Calculated properties

KAg2PS4 (I-42m) / r2SCAN+rVV10 / DOS effective mass of electrons mde: 0.26 mₑ / m*e along the lightest axis: 0.24 mₑ / maximum directional electron effective mass: 0.34 mₑ / energy separation to the next conduction band at the CBM: 1.86 eV / m*_DOS,h: 0.53 mₑ / mh* along the lightest direction: 0.52 mₑ
TaOBr2 (Pmmn) / hybrid DFT (HSE06) / calculated bandgap: 1.78 eV
Ba2SrSn2O7 (I4/mmm) / r2SCAN with independent particles and HSE06's gap, at long wavelengths / zero-frequency birefringence at the independent-particle level: 0.021 / n(0) (IPA): 1.93
HfTeSe (P3m1), temperature: 300 / Boltzmann equation in PET-OMAD (on a structure that the potential relaxed and DFT didn't) / mean LTC at 300 K (phonon Boltzmann equation, machine-learned force field): 4.90 W m⁻¹ K⁻¹ / maximum directional lattice thermal conductivity κ_lat at T = 300 K (BTE with MLIP force constants): 7.00 W m⁻¹ K⁻¹ / smallest principal value of the MLIP-based BTE lattice thermal conductivity tensor at 300 K: 0.70 W m⁻¹ K⁻¹ / κL anisotropy (max/min) at 300 K from the phonon BTE with an ML potential: 9.46 / Tr(κL)/3 of the isotope-pure crystal at 300 K from the phonon Boltzmann equation with an ML interatomic potential: 5.00 W m⁻¹ K⁻¹ / mean ratio of phonon linewidth to phonon frequency at 300 K from the Boltzmann equation with MLIP force constants: 1.5 %
CaPb3 (Pm-3m) / DFT (r2SCAN) / atomic volume: 29.7 Å³/atom; vs observed: volume 29.25 Å³/atom (diffraction)
CsSn2I4Cl (I4/mcm) / DFT (r2SCAN) / atomic volume: 40.1 Å³/atom
CuTe2I (P21/c) / r2SCAN+rVV10 / maximum eigenvalue of the hole effective-mass tensor: 4.44 mₑ / splitting between the top two valence bands at the VBM: 0.05 eV / closest approach in energy of the next band to the lowest conduction band in the vicinity of the CBM: 0.05 eV / minimum splitting between the top two valence bands near the VBM: 0.00 eV / avg. intralayer hole eff. mass: 2.45 mₑ
MgCd4Se5 (I-4), start: r²SCAN / G0W0 from r2SCAN / lowest direct r2SCAN+G0W0 bandgap: 2.31 eV / difference between the direct and fundamental band gaps (G0W0 from r2SCAN): 0.00 eV